First-principles data

PBE+U gives LiCoF4 (I41/amd) a magnetic moment per atom of 0.67 μB per atom.

GGA-PBEsol predicts that monoclinic PtHgO2 (P21/c, No. 14) (+2% uniaxial strain along [010]) has an average volume per atom of 14.9 Å³ per atom.

DFT-LDA gives CoS (P4/nmm) an average volume per atom of 14.6 Å³ per atom. When CoS (P63/mmc) is measured, the volume is 12.66 Å³/atom (diffraction).

GGA-PBE gives rhombohedral LaBiAl2O6 (R32, No. 155) an average volume per atom of 11.2 Å³ per atom.

r²SCAN predicts that tetragonal YFe2B2 (I4/mmm, No. 139) has a calculated VBM–CBM gap of 0.00 eV.

SevenNet-l3i5 (machine-learned potential) predicts that tetragonal Sc4AlN5 (I4/mmm, No. 139) has an E_form of -1.74 eV atom⁻¹.

MACE-MPA-0 (machine-learned potential) predicts that trigonal CoAl2 (P-3m1, No. 164) has a lowest ω_opt(Γ) (< 0 if imaginary) of 157.0 1/cm.

DFT-LDA predicts that GaAlSb2 (Pmc21) has an electron effective mass m* of 0.13 m0.

GGA-PBE gives cubic NaLaZr2O6 (Fm-3m, No. 225) (remark: doubtful: it includes the strain energy of another functional's geometry) an energy relative to the Amm2 phase of 97.34 meV atom⁻¹.

GGA-PBE predicts that orthorhombic Co3NiSn2 (Amm2, No. 38) (remark: doubtful: it includes the strain energy of another functional's geometry) has an E_form of 0.12 eV atom⁻¹.

DFT-LDA gives cubic Fe3AlSi (Pm-3m, No. 221) (remark: doubtful: it includes the strain energy of another functional's geometry) an E_form of 0.54 eV atom⁻¹.

GGA-PBEsol gives SbAlNP (R3m) a near-Fermi-level density of states (DOS, window half-width ≈ 0.2 eV) of 0.230 states/eV per atom and an average Fermi velocity of 12.55 10⁵ m/s.

PBE+D3(BJ) predicts that trigonal calcium nitride fluoride (P-3m1, No. 164) (remark: doubtful) has a mh* (harmonic average over directions) of 1.345 m0.

SCAN gives monoclinic BiPd (P21/c, No. 14) (remark: doubtful: it includes the strain energy of another functional's geometry) an energy relative to the Cmc21 phase of -5.55 meV atom⁻¹.

DFT-LDA gives rock-salt scandium mononitride (Fm-3m, No. 225) (remark: without LO-TO splitting) an ω_max(Γ) of 320 1/cm. As measured, ScN (Fm-3m) has a highest zone-centre phonon of 340.7 cm⁻¹ (film, spectroscopic ellipsometry).

DFT-LDA gives a 2D sheet of PdTa2Se5 (remark: doubtful) an E_vac − EF of 5.26 eV.

r²SCAN gives orthorhombic PbBiFeTiO6 (Imm2, No. 44) (-1% biaxial strain in the (100) plane) a lattice parameter along the a axis of 5.414 Å, a cell length b of 5.341 Å, a length of lattice vector c of 9.080 Å, a density ρ of 7.790 g/cm³, a mean nearest-neighbour (NN) spacing of 1.980 Å and a min. Pb–1NN distance of 2.515 Å.

GGA-PBE gives tetragonal ScMnNiGa2 (P4/nmm, No. 129) an E_form of -0.36 eV atom⁻¹.

PET-OMat-S+D3(BJ) (machine-learned potential) gives trigonal InGaSb2 (P3m1, No. 156) (+2% biaxial strain in the (0001) plane, other dimensions held) an E_strained − E_unstrained of 7.917 meV atom⁻¹ and an average in-plane stress (σxx + σyy)/2 (tensile > 0) of 1.916 GPa.

GGA-PBE predicts that tetragonal Cd5S2SeTe2 (I-4m2, No. 119) (-2.4% uniaxial strain along [001]) has an E_strained − E_unstrained of 1.276 meV atom⁻¹ and a σ (uniaxial, tension positive) of -0.549 GPa.

GGA-PBEsol gives rhombohedral TaNb3N4 (R-3m, No. 166) (at 1.5 GPa) an average volume per atom of 10.5 Å³ per atom.

PBE+D3(BJ) predicts that monoclinic SnMoS4 (Cm, No. 8) has a min. S–1NN distance of 2.376 Å and a longest S–neighbour distance in the first coordination sphere of 2.662 Å.

GGA-PBEsol predicts that rhombohedral CSi7 (R3, No. 146) has an average volume per atom of 15.6 Å³ per atom.

GGA-PBE gives rhombohedral GaAlNP (R3m, No. 160) (remark: without LO-TO splitting) an ω_max(Γ) of 653 1/cm.

r²SCAN predicts that rhombohedral Mn3CuV4O12 (R-3, No. 148) has a magnetic moment per atom of 0.90 μB per atom.

GGA-PBE predicts that monoclinic Mg2CuGeO4 (Cm, No. 8) has a lattice parameter along the a axis of 4.298 Å, a cell length b of 4.198 Å, a length of lattice vector c of 9.687 Å, a density ρ of 4.837 g/cm³, a mean nearest-neighbour (NN) spacing of 2.029 Å and a cell angle beta (conventional cell) of 102.3 deg.

SCAN predicts that tetragonal ScGaB2N4 (P-42m, No. 111) (+0.8% uniaxial strain along [110]) has an average volume per atom of 9.0 Å³ per atom.

GGA-PBEsol predicts that tetragonal hafnia (+1.6% biaxial strain in the (001) plane, other dimensions held) has a calculated minimum direct energy gap of 4.423 eV. When unstrained HfO2 (monoclinic, P21/c) is measured, the smallest direct gap is 5.61 eV (powder, 300 K, diffuse reflectance).

HSE06@PBE gives Al7P3As4 (C2) (+2% biaxial strain in the (001) plane) a calculated VBM–CBM gap of 1.99 eV.

DFT-LDA gives Mg4GeBr4 (P-43m) an electron effective mass m* of 0.10 m0.

PBE+D3(BJ) gives trigonal Zr2SeTe3 (P-3m1, No. 164) (P-3m1 order with 5% unlike pairs) a near-Fermi-level density of states (DOS, window half-width ≈ 0.4 eV) of 0.458 states/eV per atom and a total energy with respect to the P3m1 configuration with 20% unlike-atom pairs of -0.806 meV atom⁻¹.

PET-OMat-S (machine-learned potential) predicts that Mo3Ag (Pm-3m) has a longitudinal acoustic velocity (polycrystalline average) of 5.513 km s⁻¹, a transverse acoustic velocity vT in polycrystalline form of 2.831 km s⁻¹ and a Debye temperature (elastic) of 375.4 K.